Computed values

| crystal | space group | case | method | volume [Å³/atom] | experiment |
|---|---|---|---|---|---|
| trigonal ordered ZrS0.5Se0.5Te | P3m1 | +0.5% uniaxial strain along [11-20] | rVV10 | 28.1 | - |
| hexagonal Zr4CuSnC2 | P-6m2 | - | r2SCAN+D3(BJ)+SOC | 16.8 | - |
| ordered Ga<sub>0.4</sub>Al<sub>0.6</sub>As | R3m | at a pressure of 4 GPa | PBEsol | 21.7 | - |
| Ag3PS4 | P-43m | +0.5% biaxial strain in the (111) plane | SOGGA11 | 24.7 | unstrained Ag3PS4 (Pmn21): volume 21.32 Å³/atom (diffraction) |
| AlLaAgIn | F-43m | - | BEEF-vdW | 24.5 | - |
| V-phase Sc<sub>2</sub>AlSi<sub>2</sub> | - | - | MACE-MPA-0 (machine-learned potential) | 17.3 | - |
| ZnSeF | C2 | +2.4% isotropic strain within the (001) plane | HSE06 | 23.7 | - |
| VRhZn | P4/nmm | -3% isotropic strain within the (001) plane | HSE06 | 13.2 | - |
| Mg2SeTe | I-42d | - | r2SCAN | 29.7 | - |
| K2MgSiS4 | I-42m | - | HSE06 | 23.8 | - |
| B2Al3P2As3 | R3m | - | r2SCAN | 18.2 | - |
| FrScTe2 | P63/mmc | - | r2SCANh | 36.9 | - |
| rhombohedral MoS<sub>2</sub> | - | - | r2SCAN+D3(BJ) | 17.8 | volume 17.68 Å³/atom (diffraction) |
| SiP | R-3m | - | LDA | 19.5 | SiP (Cmc21): volume 20.64 Å³/atom (293 K, diffraction) |
| ordered Si<sub>0.25</sub>Ge<sub>0.75</sub>O<sub>2</sub> | P-4 | +2.4% isotropic strain within the (001) plane | LDA | 14.6 | - |
| SnGe<sub>4</sub>Si | Imm2 | - | HSE06 | 24.3 | - |
| ordered Sn<sub>0.75</sub>Ge<sub>0.25</sub>S<sub>2</sub> | P1 | - | PBEsol | 26.2 | - |
| RhAsTe | P2<sub>1</sub>3 | - | PBEsol | 19.6 | - |
| ordered Zr<sub>0.25</sub>Ti<sub>0.75</sub>Cu | P4mm | - | r2SCAN | 14.9 | - |
| BaCaZnSn | F-43m | - | PET-OMat-S (machine-learned potential) | 32.5 | - |
| Mo<sub>2</sub>CoB<sub>2</sub> | Immm | -0.5% isotropic strain within the (001) plane | r2SCAN | 10.1 | - |
| Sc3Ti3Ru2Al4 | I4/mmm | - | mBEEF | 16.6 | - |
| 3R-MoSe<sub>2</sub> | R3m | - | vdW-DF-cx | 20.5 | - |
| Ru<sub>3</sub>Al<sub>2</sub>Si | P4/mmm | - | HSE06 | 12.8 | - |